{"formula": "monoclinic GaZnCu2Si2P3S3", "sg": "P2", "xc": "HSE06 with spin-orbit coupling where it matters, at 300 K", "density-of-states mass of the electrons in HSE06 [mₑ]": 0.49}
{"formula": "tetragonal YOF (yttrium oxyfluoride)", "sg": "P-4", "experiment": "YOF (R-3m): band gap 7.2 eV (powder)", "xc": "hybrid DFT (HSE06)", "theoretical least direct gap [eV]": 6.80}
{"formula": "hexagonal Mo3MgSrO8", "sg": "P63mc", "case": "(11-20)-oriented surface", "xc": "r²SCAN+U", "surface energy [J/m²]": 1.03}
{"formula": "orthorhombic Mn3PbBa3O10", "sg": "Cmc21", "xc": "DFT (r2SCAN)", "bulk modulus [GPa]": 91}
{"formula": "Si16BC14N", "sg": "Pmm2", "xc": "DFT (r2SCAN)", "energy above competing phases [meV/atom]": 48, "cohesive energy [eV/atom]": 6.31}
{"formula": "orthorhombic Ta2Ir2RbCsO12", "sg": "Imm2", "xc": "DFT (r2SCAN)", "volume [Å³ per atom]": 15.3}
{"formula": "trigonal BaRe2O8 (barium perrhenate)", "sg": "P31m", "experiment": "BaRe2O8 (phase not stated): density 5.91 g/cm³", "xc": "DFT (r2SCAN)", "density [g/cm³]": 5.87, "energy above competing phases [meV/atom]": -192, "cohesive energy [eV/atom]": 5.83}
{"formula": "LaAlWO6", "sg": "P312", "xc": "hybrid DFT (HSE06)", "theoretical least direct gap [eV]": 4.60}
{"formula": "Ca2MgTe3", "sg": "R-3m", "xc": "r²SCAN+rVV10", "theoretical least direct gap [eV]": 2.59}
{"formula": "rhombohedral NdClF2", "sg": "R-3m", "xc": "r²SCAN+rVV10", "lattice thermal conductivity along a at 300 K by the Boltzmann equation in r2SCAN [W/(m K)]": 2.74, "lattice thermal conductivity along b at 300 K by the Boltzmann equation in r2SCAN [W/(m K)]": 2.74, "lattice thermal conductivity along c at 300 K by the Boltzmann equation in r2SCAN [W/(m K)]": 1.13, "free path beyond which half of the heat is carried at 300 K by the Boltzmann equation in r2SCAN [nm]": 31.8, "mean lattice thermal conductivity with one isotope of each element at 300 K by the Boltzmann equation in r2SCAN [W/(m K)]": 2.21, "share of the heat-carrying phonons' scattering that is by four-phonon collisions at 300 K by the Boltzmann equation in r2SCAN [%]": 10.9}
{"formula": "monoclinic BeNi4W4B3", "sg": "Pm", "xc": "Meep, on r²SCAN", "wire-grid extinction ratio at 365 nm [dB]": 37.2, "wire-grid transmittance at 365 nm [%]": 64}
{"formula": "tetragonal PdZn2O3", "sg": "P-4m2", "xc": "DFT (r2SCAN)", "density [g/cm³]": 6.54, "energy above competing phases [meV/atom]": 27, "cohesive energy [eV/atom]": 3.85}
{"formula": "orthorhombic AuGe", "sg": "Pmma", "xc": "DFT (r2SCAN)", "theoretical band gap [eV]": 0.00}
{"formula": "monoclinic Ta3FeBi2O12", "sg": "Pc", "xc": "r²SCAN+U, with HSE06's ε∞", "highest vibration at Γ, with the longitudinal shift [cm⁻¹]": 896}
{"formula": "orthorhombic Sn2RhCa", "sg": "Cmcm", "case": "(170)-oriented surface", "xc": "DFT (r2SCAN)", "surface energy [J/m²]": 0.82}
{"formula": "orthorhombic Cs2Te2S", "sg": "Pnma", "xc": "DFT (r2SCAN)", "formation energy [eV per atom]": -0.94}